DFT results

RbTiP2O7 [P2_1/c, #14]; r²SCAN+U; theoretical direct band gap: 1.94 eV
La2Cu2O5 [C2/m, #12]; HSE06 hybrid DFT; theoretical direct band gap: 3.26 eV
Sr2HgO2Br2 [C2/m, #12]; HSE06 hybrid DFT; theoretical direct band gap: 4.92 eV; theoretical band gap including spin-orbit coupling: 4.52 eV; theoretical SOC-corrected minimum direct gap: 4.85 eV
Rb3CdFe2F9 [C2, #5]; HSE06 hybrid DFT; theoretical direct band gap: 3.10 eV
RaLa2PdO5 [P4/mbm, #127]; r2SCAN meta-GGA; theoretical direct band gap: 2.75 eV; theoretical band gap including spin-orbit coupling: 2.71 eV
K2ThSnTe4 [P2/m, #10]; HSE06 hybrid DFT; theoretical direct band gap: 1.50 eV; theoretical band gap including spin-orbit coupling: 1.27 eV; theoretical SOC-corrected minimum direct gap: 1.44 eV
fresnoite-type Rb2V3O8; HSE06 hybrid DFT; theoretical direct band gap: 3.03 eV
PbCdZnF6 [P-31c, #163]; HSE06 hybrid DFT; theoretical direct band gap: 5.66 eV; theoretical band gap including spin-orbit coupling: 4.95 eV; theoretical SOC-corrected minimum direct gap: 5.44 eV
Ba2Mg2Sb3 [C2/m]; HSE06 hybrid DFT; theoretical direct band gap: 0.78 eV; theoretical band gap including spin-orbit coupling: 0.69 eV; theoretical SOC-corrected minimum direct gap: 0.74 eV
2H-WS2 [P63/mmc]; HSE06 hybrid DFT; theoretical direct band gap: 2.25 eV; theoretical band gap including spin-orbit coupling: 1.52 eV; theoretical SOC-corrected minimum direct gap: 2.03 eV; vs experimental value: smallest direct gap 1.97 eV (roughly, as the A exciton's energy, at an unstated temperature, by spectroscopic ellipsometry, on exfoliated multilayer flakes), band gap 1.35 eV (2H, single crystal, 300 K, indirect, optical absorption)
olivine-type magnesium thioaluminate; HSE06 hybrid DFT; theoretical direct band gap: 4.06 eV; theoretical band gap including spin-orbit coupling: 4.05 eV; vs experimental value: band gap 4.33 eV (single crystal, 13 K, optical absorption), optical gap 4.33 eV (at 13 K, by optical absorption, on a single crystal)
SiH3I [P2_1/c, #14]; HSE06 hybrid DFT; theoretical direct band gap: 5.27 eV; theoretical band gap including spin-orbit coupling: 4.86 eV; theoretical SOC-corrected minimum direct gap: 5.06 eV
Cs5AcO4 [C2/m, #12]; r²SCAN+rVV10; theoretical direct band gap: 1.73 eV; theoretical band gap including spin-orbit coupling: 1.26 eV
ordered NaMg0.5Zn0.5Sb [Ibam, #72]; r²SCAN+rVV10; theoretical direct band gap: 0.87 eV; theoretical band gap including spin-orbit coupling: 0.45 eV
vacancy-ordered double perovskite rubidium hexaiodoplatinate; HSE06 hybrid DFT; theoretical direct band gap: 1.05 eV; theoretical band gap including spin-orbit coupling: 0.91 eV; theoretical SOC-corrected minimum direct gap: 1.09 eV; vs experimental value: optical gap 1.33 eV (powder)
SrCaCuO3 [Imm2, #44]; r2SCAN meta-GGA; theoretical direct band gap: 1.28 eV